At the B3LYP level, Al3V3N8 in Pm shows a computed smallest direct gap of 2.091 eV. At the DFT-LDA level, HfZrTi2O8 in Cmm2 shows a computed smallest direct gap of 2.293 eV. According to DFT (PBEsol), BaPbZr2O6 in I-42m has a computed smallest direct gap of 3.418 eV. At the HSE06@PBE level, SnPt2S6 in P-31m (-1% biaxial strain in the (0001) plane) shows a computed smallest direct gap of 1.761 eV. At the DFT (PBEsol) level, barium metasilicate in Amm2 ((001) in-plane biaxial strain of -1%) shows a computed smallest direct gap of 3.541 eV. According to DFT (PBEsol), Li2FeO3 in Cmc21 ((100) in-plane biaxial strain of -2%) (remark: doubtful: the gap is so narrow that the bands may be crossed or inverted) has a computed smallest direct gap of 0.109 eV. At the DFT-LDA level, In2GaAlS6 in P-6m2 shows a computed smallest direct gap of 0.259 eV. According to HSEsol, a freestanding sheet of copper aluminium ditelluride (+6% in-plane uniaxial strain perpendicular to the shortest lattice vector, other dimensions fixed) has a computed smallest direct gap of 1.324 eV. At the HSE06 hybrid DFT level, SnGeSi8 in R3m ((0001) biaxial strain, ε∥ = +1.5%, ε⊥ = 0) (remark: doubtful: the step to a band edge, which was taken from another method's bands, may not hold here) shows a computed smallest direct gap of 0.869 eV. At the B3PW91 level, PbGeP2 in P3m1 (remark: doubtful: the step to a band edge, which was taken from another method's bands, may not hold here) shows a computed smallest direct gap of 1.297 eV. At the HSE06@PBE level, spinel CdGa2O4 in Fd-3m (-1% biaxial strain in the (001) plane) shows a computed smallest direct gap of 3.344 eV. As measured, unstrained CdGa2O4 (Fd-3m) has a band gap of 3.5 eV (powder, diffuse reflectance). At the PBE0@PBE level, GeSi2O6 in C2 ((001) in-plane biaxial strain of -0.75%) shows a computed smallest direct gap of 7.482 eV. According to revTPSS, Ba2ZrTiO6 in Fm-3m (-1.5% uniaxial strain along [110]) has a computed smallest direct gap of 2.451 eV. According to r2SCAN+rVV10, Ga2SeS in P-6m2 has a computed smallest direct gap of 1.632 eV. At the PBE0@PBE level, In3AlB2N6 in Cm (P = 5 GPa) shows a computed smallest direct gap of 2.472 eV. At the HSE06@PBE level, a sheet of InS (+1.5% uniaxial strain in its plane, at right angles to a shortest lattice vector) shows a computed smallest direct gap of 2.796 eV. At the HSE06 hybrid DFT level, Ba2LaVO6 in C2/m shows a computed smallest direct gap of 2.991 eV. At the GW (G0W0 from PBE) level, GaAlN2 in R3m shows a computed smallest direct gap of 3.856 eV. At the r2SCAN0 level, MgSnO2 in P21/m (+1% uniaxial strain along [010]) shows a computed smallest direct gap of 4.168 eV. At the DFT (PBEsol) level, InAl2P3 in P3m1 (P = 2 GPa) shows a computed smallest direct gap of 1.809 eV. According to GW (G0W0 from PBEsol), LaAl2GaO6 in R3 has a computed smallest direct gap of 6.003 eV. According to HSE06 hybrid DFT, TiZr2O6 in P-3m1 (keeping the HfZr2O6 lattice) has a computed smallest direct gap of 3.505 eV. At the HSEsol level, IrSbS in Pca21 shows a computed smallest direct gap of 2.219 eV. According to DFT (PBE), PbMg3S4 in R3m (P = 6 GPa) has a computed smallest direct gap of 1.617 eV. According to GW (G0W0 from PBEsol), Na3LiBr4 in P-43m has a computed smallest direct gap of 6.933 eV. At the GFN1-xTB (tight binding) level, SnSi5N8 in R-3m shows a computed smallest direct gap of 2.212 eV. At the HSE03 level, ScInAl2N4 in P2/m shows a computed smallest direct gap of 2.965 eV. According to PBE0@PBE, Ba2ZnBiSb in Ima2 ((100) in-plane biaxial strain of +2.4%) has a computed smallest direct gap of 1.568 eV. According to HSE06@PBE, CdZnIn4O8 in F-43m has a computed smallest direct gap of 2.640 eV. According to HSE03, zincblende indium monophosphide ([110], [001] shear strain component = +3.6%) has a computed smallest direct gap of 1.173 eV. Experimentally, unstrained InP (F-43m) has a band gap of 1.35 eV (300 K). According to HSE06 hybrid DFT, ScGe2SbTe5 in P3m1 (P = 6 GPa) (remark: doubtful: the step to a band edge, which was taken from another method's bands, may not hold here) has a computed smallest direct gap of 0.247 eV. At the GW (G0W0 from PBE) level, rubidium iodide in P63/mmc (at 1 GPa, starting from the wurtzite structure) shows a computed smallest direct gap of 5.956 eV. As measured, RbI (rocksalt, Fm-3m) at ambient pressure has a band gap of 6.1 eV.